First-principles data

- Sc3S2N in Immm: PBEsol D(E) averaged from about 0.4 eV below to about 0.4 eV above EF 0.398 states/eV per atom, formation energy referenced to the Fm-3m phases of ScS and ScN 80.97 meV/atom
- YScIn2N4 in R3m: PET-OMat-S (machine-learned potential) G_Hill 94.88 GPa, aggregate Young's modulus Y (VRH) 237.8 GPa, elastic tensor component C11 310.3 GPa, elastic tensor component C12 97.75 GPa, elastic tensor component C13 80.46 GPa, elastic tensor component C33 307.9 GPa
- Ta3Ge4Si2 in C222: PBEsol D(E) averaged from about 0.2 eV below to about 0.2 eV above EF 0.382 states/eV per atom, G_Hill 127.8 GPa, aggregate Young's modulus Y (VRH) 308.9 GPa, polycrystalline Poisson's ratio ν (Hill average) 0.209, longitudinal wave velocity of the polycrystalline aggregate 5.698 km/s, polycrystalline transverse sound velocity 3.457 km/s
- GaAlO3, slab model of the (100) surface, thickness: approx. 12 Å, indexing: ordered cell, substitution: In for outermost Al: revPBE ionization potential 6.5 eV
- aluminum antimonide (AlSb), (110) facet, film thickness 13.2 Å: HSE06 electron affinity χ 4.0 eV [measured: electron affinity 3.65 eV (single crystal, (110) face, photoelectric threshold minus gap)]
- SnGeSi in P3m1, neutral v_{Ge} center (next to 3 Ge and 1 Si), simulation box of 36 atoms: r2SCAN (remark: doubtful) net magnetic moment of the simulation cell (spin only) 0.444 μ_B, largest local spin magnetic moment μ_spin 0.055 μ_B
- wurtzite magnesia, (10-10) facet, film thickness 11.4 Å: PBE ionization potential 5.2 eV [measured: MgO (Fm-3m): ionisation energy 6.7 eV (MIES)]
- L10 PdZn, (101) facet, film thickness 17.7 Å: LDA (remark: doubtful) D(E) averaged from about 0.2 eV below to about 0.2 eV above EF 0.277 states/eV per atom
- Ba2SnPbO6, slab model of the (100) surface, around 9 angstroms thick, outermost oxygen swapped out for sulfur: HSEsol calculated lowest direct band-gap energy E_dir 1.072 eV
- lanthanum aluminum oxide (LaAlO3) in Imma, Zn_{Al} center, 12.5% Zn-doped: r2SCAN unit-cell edge length a 5.379 Å, b lattice parameter 7.602 Å, unit cell dimension c 5.413 Å, average distance from the dopant site to its 6 nearest neighbors 2.008 Å, change in average atomic volume 1.744 %
- rutile vanadium dioxide: MACE-MPA-0 (machine-learned potential) atomic volume 10 Å³/atom [measured: volume 9.77 Å³/atom (diffraction)]
- beta-indium monoselenide, 2D sheet, 1 ML: WC (remark: doubtful: it includes the strain energy of another functional's geometry) enthalpy of formation -0.5 eV per atom
- Ir3Pt in Pmmn, (010) facet, film thickness 5.8 Å: PBE D(E) averaged from about 0.2 eV below to about 0.2 eV above EF 1.353 states/eV per atom
- ordered AlSe0.625S0.375 in P3m1, Cd_{Al} center (site 5 of 8), site fraction 1/24: r²SCAN+D3(BJ) unit-cell edge length a 3.695 Å, unit cell dimension c 32.24 Å, average distance from the dopant site to its 4 nearest neighbors 2.612 Å, change in average atomic volume 0.533 %
- Ga2GeTe in R3m, (11-20) facet, film thickness 8.3 Å: LDA calculated band gap 0.5 eV
- B1 lead sulphide: PBE atomic volume 27 Å³/atom [measured: volume 25.86 Å³/atom (120 K, diffraction)]
- wurtzite zinc(II) sulfide, (11-20) facet, film thickness 7.7 Å: HSE06@PBE ionization potential 7.0 eV [measured: ZnS (phase not stated): ionisation energy 7.5 eV]
- LaPdGa3 in I-4m2, (100) facet, film thickness 8.5 Å: PBE work function 3.4 eV
- LiAg2Cd in P4/mmm: PET-MAD-S 1.6 (machine-learned potential) enthalpy of formation -0.1 eV per atom
- AlB3N4 in Pm, neutral B vacancy (site 1 of 3), 32-atom cell: rev-vdW-DF2 (remark: doubtful: the moment doesn't fit the electron count, so bands are partly filled on this k-mesh) calculated width of the largest electronic gap close to EF 2.830 eV, calculated E_gap (HOMO-LUMO) 0.000 eV
- MoSSe in Cm, 2D sheet, 1 ML: LDA (remark: doubtful) ionization potential 5.5 eV
- NbMo3S8 in P-6m2: PBE (remark: doubtful) D(E) averaged from about 0.4 eV below to about 0.4 eV above EF 0.185 states/eV per atom
- ordered Sc0.5In0.5N in P2/m: r2SCAN mean Sc–neighbor distance (6 nearest neighbors) 2.271 Å
- Si3CO8 in C2, neutral H_{i} center, simulation box of 24 atoms: r2SCAN (remark: doubtful) calculated width of the largest electronic gap close to EF 2.835 eV